DFT results

PBE+U run on Fe₄LiMn₃O₁₂ (No. 204) finished: volume per atom = 10.4 Å³ per atom
r2SCAN run on HfS₆TiZr (No. 156) finished: near-Fermi-level density of states (DOS, window half-width ≈ 0.2 eV) = 0.256 states/eV per atom
CHGNet 0.3.0 (machine-learned potential) run on In4AsN3 (P-43m), +0.75% uniaxial strain along [001] finished: energy relative to the unstrained structure = 0.075 meV atom⁻¹, σ (uniaxial, tension positive) = 0.184 GPa
r2SCAN run on AsIn₂P (No. 115), +2.25% isotropic strain within the (001) plane finished: frequency of the lowest Γ-point optical mode (negative values denote imaginary frequencies) = 65.97 cm^-1
HSE06 run on AlN₂Y (No. 160) finished: calculated min. direct gap = 3.421 eV
PBE run on orthorhombic tridymite (SiO2) (C2221) finished: volume per atom = 14.8 Å³ per atom [measured: volume 15.08 Å³/atom (diffraction)]
PBE run on B1 PbS finished: calculated E_gap = 0.30 eV [measured: band gap 0.41 eV (cubic, 298 K)]
PBE run on NbSe₂Te₂W (No. 156) (remark: doubtful: it includes the strain energy of another functional's geometry) finished: ΔEf = -0.40 eV atom⁻¹